DFT results

| formula | space group | method | volume per atom [Å3/atom] | experimental value |
|---|---|---|---|---|
| MgPdTeO6 | P312 | DFT-r2SCAN | 11.2 | - |
| CsAs3O6 | P1 | DFT-HSE06 | 26.2 | - |
| BaLuCuS3 | Cmcm | DFT-r2SCAN | 22.4 | - |
| LiCd8Be6AlTe16 | P-4 | r2SCAN+rVV10 | 28.7 | - |
| Zn8Te2Se5S | P3m1 | DFT-r2SCAN | 23.8 | - |
| ScAl intermetallic | Pbam | DFT-r2SCAN | 19.4 | - |
| zirconium platinum gold boride ZrPt27Au17B6 | P3m1 | DFT (LDA) | 14.6 | - |
| potassium lanthanum sulfide | R-3m | r2SCAN+rVV10 | 28.6 | volume 28.79 Å³/atom (300 K, diffraction) |
| barium europium tungsten oxide BaEuWO5 | Pnma | DFT-r2SCAN | 14.2 | - |
| platinum silver sulfide PtAg2S | Cmcm | DFT-r2SCAN | 17.6 | - |
| NiAs-type platinum monobismuthide | - | r2SCAN-L | 23.6 | volume 22.13 Å³/atom (diffraction) |
| CsBe2ScAl6V2O18 | R-3m | DFT-r2SCAN | 11.5 | - |